DFT results

crystal	space group	system	lab value	functional	remark	result
Si8C5Ge3	Pm	at 10 GPa	-	GGA-PBE	-	density of states within about 0.4 eV of the Fermi level 0.180 states/eV per atom
half-Heusler TiCoSb	F-43m	-1.2% uniaxial strain along [110]	-	PBE0	-	calculated band gap 2.1 eV
aluminum indium nitride (Al3InN4)	Pm-3m	under uniaxial strain of -3% in the [110] direction	-	PBE0@PBE	-	calculated band gap 3.9 eV
NbWSe3Te	P3m1	biaxially strained by +1% in the (0001) plane	-	rev-vdW-DF2	-	volume 23 Å³ per atom
Mo2SSeTe2	Cm	-	-	r2SCAN+rVV10	doubtful: it includes the strain energy of another functional's geometry	formation energy -0.6 eV per atom
manganese bismuth telluride (MnBi2Te4)	-	atomically thin sheet	-	GGA-PBE	-	largest spin moment on one atom 4.218 μB
hafnium vanadium niobium nitride (HfVNb2N4)	P2/m	-	-	GGA-PBEsol	-	volume 10 Å³ per atom
lead molybdenum oxide (PbMoO3)	Pm-3m	with the lattice vectors of PbBiO3	-	GGA-PBEsol	-	mean distance to the nearest neighbour 2.336 Å; mean distance from the Mo site to its 6 nearest neighbours 2.157 Å
barium lead niobium oxide (Ba3PbNb2O9)	P63/mmc	+1% biaxial strain parallel to (0001), zero out-of-plane strain	-	GGA-PBEsol	-	calculated smallest direct gap 2.886 eV
hafnium niobium titanium silicide (Hf2NbTi5Si8)	Pmm2	biaxially strained by +1.2% in the (010) plane	-	r²SCAN	-	longest distance from Nb to its first shell of neighbours 2.923 Å; strain normal to the (010) plane -1.216 %
ZrCl4	P2/c	-	volume = 27.82 Å³/atom (diffraction)	SevenNet-0+D3(BJ) (machine-learned potential)	-	volume 27 Å³ per atom
HfCO4	Cc	-	-	DFT-LDA	-	calculated band gap 4.1 eV
Re3WSe2Te6	P3m1	-	-	optB88-vdW	-	calculated band gap 0.0 eV
Zn2GeSe3	P3m1	on the lattice of Zn2GeS3	-	DFT-LDA	doubtful: the gap is so narrow that the bands may be crossed or inverted	calculated smallest direct gap 0.993 eV
InCoF4	P-43m	-	-	HSE	-	magnetic moment 0.3 μB per atom
ZnSiN2	P3m1	+1.5% [11-20]/[1-100] shear strain	-	GGA-PBEsol	-	calculated band gap 0.7 eV
In2TeSe	Cm	ordered Cm structure with 48% unlike-atom pairs	-	PBE+D3(BJ)	-	volume 32 Å³ per atom
thulium nickel phosphide (TmNi8P2)	C2/m	-	-	GGA-PBE	4f levels left out	calculated gap between filled and empty bands at the mesh's k-points, which can be wider than the band gap (0 if under 0.1 eV) 0.00 eV
cadmium mercury bromide (CdHgBr4)	P-4m2	biaxially strained by +2% in the (001) plane	-	PBE+D3(BJ)	-	lattice constant a 4.257 Å; lattice constant c 11.02 Å; density 5.262 g/cm³; mean distance to the nearest neighbour 2.654 Å; shortest distance from Hg to its first shell of neighbours 2.670 Å; longest distance from Hg to its first shell of neighbours 2.670 Å
Ba2ZrRuO6	Fm-3m	-	-	HSE	-	magnetic moment 0.2 μB per atom
gallium aluminum oxide (Ga3AlO6)	R3	-	-	r²SCAN	-	formation energy -2.4 eV per atom
Co3Cu3Sn2	R3m	-	-	PW91	doubtful: it includes the strain energy of another functional's geometry	formation energy 0.1 eV per atom
platinum nickel silicide (PtNiSi2)	Pmc21	+2% biaxial strain parallel to (010), zero out-of-plane strain	-	GGA-PBEsol	-	density of states within about 0.2 eV of the Fermi level 0.242 states/eV per atom
magnesium gallium oxide (Mg4Ga2O7)	P63/mmc	at p = 4 GPa	-	r2SCAN+rVV10	-	electron effective mass 0.32 electron masses